DFT results

formula; symmetry; case; method; remark; result; measured
indium gallium phosphide InGa6P7; Imm2; -; DFT-HSE06; -; "calculated maximum gap around the Fermi energy 2.167 eV; calculated highest occupied to lowest unoccupied eigenvalue gap 2.167 eV"; -
γ-Y2Si2O7; P21/c; S substituting for O (site 3 of 4), 2.38% S; DFT-HSE06; -; "calculated maximum gap around the Fermi energy 6.037 eV; calculated highest occupied to lowest unoccupied eigenvalue gap 6.037 eV"; -
magnesium mercury zinc sulfide Mg2HgZn3S6; Cm; neutral sulfur vacancy (next to 1 Hg, 2 Mg and 1 Zn), cell size N_atoms = 36; r2SCAN+SOC; -; "calculated maximum gap around the Fermi energy 2.481 eV; calculated highest occupied to lowest unoccupied eigenvalue gap 2.481 eV"; -
CaB2H8; P42/m; neutral H interstitial, 44-atom cell; MVS; -; "calculated maximum gap around the Fermi energy 3.428 eV; calculated highest occupied to lowest unoccupied eigenvalue gap 0.000 eV"; -
AgH3NBr; P21/m; substitutional mercury on the silver site, substituted fraction x = 1/8; optB88-vdW; -; "calculated maximum gap around the Fermi energy 1.282 eV; calculated highest occupied to lowest unoccupied eigenvalue gap 0.064 eV"; -
magnesium cadmium zinc telluride MgCd3ZnTe5; Cm; neutral antisite zinc on the tellurium sublattice (next to 3 Cd and 1 Zn), cell size N_atoms = 30; DFT (LDA); -; "calculated maximum gap around the Fermi energy 0.518 eV; calculated highest occupied to lowest unoccupied eigenvalue gap 0.058 eV"; -
lead oxide PbO; P4/nmm; -; AM05; -; "calculated maximum gap around the Fermi energy 1.284 eV; calculated highest occupied to lowest unoccupied eigenvalue gap 1.284 eV"; band gap = 1.94 eV (an indirect gap, at 300 K, by optical absorption, on a single crystal)
CaB2C2; I4/mcm; substitutional indium on the calcium site, substituted fraction x = 1/8; DFT-HSE06; -; "calculated maximum gap around the Fermi energy 0.415 eV; calculated highest occupied to lowest unoccupied eigenvalue gap 0.000 eV"; -
rhombohedral BaBiO3; R-3; -; DFT-HSE06; -; "calculated maximum gap around the Fermi energy 0.764 eV; calculated highest occupied to lowest unoccupied eigenvalue gap 0.764 eV"; -
Cs2BrClF2; I4mm; neutral Cl vacancy, 30-atom cell; RS-DDH; doubtful; calculated maximum gap around the Fermi energy 4.509 eV; -
GeCu2O4; C2/c; substitutional zinc on the germanium site, substituted fraction x = 1/4; LDA+U; -; "calculated maximum gap around the Fermi energy 0.325 eV; calculated highest occupied to lowest unoccupied eigenvalue gap 0.000 eV"; -
platinum sulfide PtS; P42/mmc; substitutional rhodium on the platinum site, substituted fraction x = 1/16; mBEEF; -; "calculated maximum gap around the Fermi energy 0.360 eV; calculated highest occupied to lowest unoccupied eigenvalue gap 0.360 eV"; undoped PtS (P42/mmc): optical gap = 0.8 eV (300 K, direct)
Hg3ZnS2Se2; Pmm2; substitutional bromine on the selenium site, substituted fraction x = 1/8; DFT-HSE06; -; "calculated maximum gap around the Fermi energy 0.492 eV; calculated highest occupied to lowest unoccupied eigenvalue gap 0.000 eV"; -
trirutile Ta2VO6; -; substitutional sodium on the vanadium site, substituted fraction x = 1/4; DFT-HSE06; not the ground state; "calculated maximum gap around the Fermi energy 1.106 eV; calculated highest occupied to lowest unoccupied eigenvalue gap 0.000 eV; total spin magnetic moment of the cell 8 μB; maximum local spin moment 2.532 μB"; -
yttrium indium aluminum nitride Y2InAlN4; Pm; neutral oxygen interstitial, cell size N_atoms = 32; HISS; -; "calculated maximum gap around the Fermi energy 2.946 eV; calculated highest occupied to lowest unoccupied eigenvalue gap 2.946 eV"; -
HCuOF; P21/c; substitutional silver on the copper site, substituted fraction x = 1/8; r2SCAN0; -; "calculated maximum gap around the Fermi energy 3.764 eV; calculated highest occupied to lowest unoccupied eigenvalue gap 3.764 eV; total spin magnetic moment of the cell 0.000 μB; maximum local spin moment 0.815 μB"; -